Simulation summary

formula & space group & system & method & volume [Å³ per atom] & expt. \\
\hline
Ta2B & I4/mcm & - & r2SCAN & 13.6 & volume = 13.56 Å³/atom (diffraction) \\
MgGeN2 & P3m1, no. 156 & - & SevenNet-l3i5 (machine-learned potential) & 12.3 & - \\
ordered MoSe1.5Te0.5 & Imm2, no. 44 & -0.75% (010) biaxial strain & PBE+D3(BJ) & 20.6 & - \\
WMo3Si8 & C2/m & - & r2SCAN & 13.4 & - \\